DFT results

Within optB86b-vdW, 1T-SnSe2 [P-3m1] is found to have a volume of 26.2 Å³/atom. In experiments on it, the volume is 25.74 Å³/atom (diffraction).